Computed values

Fe7N2 [C2221] by r²SCAN → volumetric mass density 7.28 g/cm3, atomization energy per atom 4.69 eV atom⁻¹, DOS at the Fermi level 0.495 per eV per atom
orthorhombic Ti$_7$Al$_{13}$(001) surface [Pmmm, #47] by r²SCAN → specific surface energy 1.70 J m-2
rhombohedral Li$_2$Mg$_6$NiCu$_6$Sn$_7$ [R3, #146] by r²SCAN → volumetric mass density 5.76 g/cm3, E$_{compound}$ − E$_{competing}$ phases 7 meV atom⁻¹, atomization energy per atom 3.13 eV atom⁻¹, DOS at the Fermi level 0.32 per eV per atom
Ba4Zn6As6O [P-4m2] by r2SCAN+rVV10 → cell volume per atom 22.9 Å³/atom
orthorhombic NiIrWO$_6$ [Cmm2, #35] by r²SCAN → net magnetic moment μ 0.00 μB per atom
monoclinic Y$_5$GaTe$_5$ [C2/m, #12], neutral Te vacancy (V$_{Te}$), μ_Te at the Te-rich limit by r2SCAN+rVV10 → energy of formation 3.82 eV
orthorhombic Na$_3$TaTe$_4$ [Pmn2$_1$, #31] by r2SCAN+rVV10 → calculated smallest direct gap 1.99 eV
HfRe [Pm-3m], (310) surface by r²SCAN → E$_{vac}$ − E$_F$ 3.70 eV
monoclinic LaAgTe$_2$ [P2$_1$/c, #14] by r2SCAN+rVV10 → B$_0$ 47 GPa
rhombohedral PbMg$_3$Ti$_4$O$_{12}$ [R-3, #148] by r²SCAN → B$_0$ 54 GPa
cubic Tl$_2$Ti$_2$O$_7$ [Fd-3m, #227] by HSE06 → cell volume per atom 11.6 Å³/atom
Au5Bi2Sb4 [C2/c], (130) surface by r2SCAN+D4 → E$_{vac}$ − E$_F$ 4.45 eV
zircon-type ScVO$_4$ by r2SCAN+U → calculated band gap 3.05 eV; vs measured: optical gap = 3.49 eV (77 K, lowest band of the luminescence excitation spectrum)
CaFe2O4-type BaLa$_2$O$_4$ by a calculation of effective masses (r2SCAN on HSE06's structure, without spin-orbit coupling) → splitting between the spin-up and spin-down conduction band minima 0.00 eV, splitting between the lowest and next conduction bands at the conduction band minimum 0.51 eV, smallest energy separation to the next band among states near the valence band maximum 0.00 eV, minimum eigenvalue of the hole effective-mass tensor 2.13 m0, maximum eigenvalue of the hole effective-mass tensor 11.76 m0, depth of the highest opposite-spin valence state below the valence band maximum 0.00 eV
orthorhombic GdMgAlO$_4$ [Pmc2$_1$, #26], H at an interstitial site (H$_{i}$) by r²SCAN (remark: may include the filling of a band) → binding energy of a single interstitial H atom -1.99 eV
orthorhombic Rb$_2$AgVTe$_4$(012) surface [Fddd, #70] by r2SCAN+rVV10 → specific surface energy 0.23 J m-2